DFT results

Au3F8 (space group P21/c), (100) surface / r2SCAN+rVV10 / surface energy: 0.2 J m⁻²
nickel tellurite (space group Pnma, No. 62) / DFT-HSE06 / magnetic moment per atom: 0.0 Bohr magnetons per atom
Na2LiRhH4 (space group Cmcm) / DFT-r2SCAN / volumetric mass density: 2.76 g/cm³ / energy above the lowest-energy combination of other phases: 25 meV atom⁻¹ / cohesive energy of the solid: 2.68 eV per atom
MgZrO3 (space group R3c), (01-15) surface / r2SCAN+rVV10 / surface energy: 2.0 J m⁻²
GaZnAgTe3 (112) surface (space group Cm, No. 8) / r2SCAN+rVV10 / surface energy: 0.4 J m⁻²
Sn4Sr3BaO12 (space group Pm, No. 6) / DFT-HSE06 / magnetic moment per atom: 0.0 Bohr magnetons per atom
MgAg2GeTe4 (space group I-4, No. 82), carriers: holes / HSE06 with spin-orbit coupling where it matters, averaged at 300 K, over all directions / average hole effective mass (HSE06): 0.50 mₑ
tetrasulfur dinitride (space group P42nm, No. 102) / r2SCAN+rVV10 / depth of the in-gap state of the self-trapped hole: 0.44 eV / EST(h⁺): 0.16 eV
Ag8Cu8Hg8FeGe7S32 (space group I-4) / DFT-r2SCAN / magnetic moment per atom: 0.1 Bohr magnetons per atom
Pt (space group Fm-3m) / DFT-r2SCAN / volume per atom: 15 Å³ per atom; vs measured: volume = 15.08 Å³/atom (diffraction)
Au31CuS16 (0001) surface (space group R-3m, No. 166) / DFT-r2SCAN / surface energy: 0.6 J m⁻²
RhCd7Hg8Te8Se8 (space group P1, No. 1) / r2SCAN+rVV10 / magnetic moment per atom: 0.0 Bohr magnetons per atom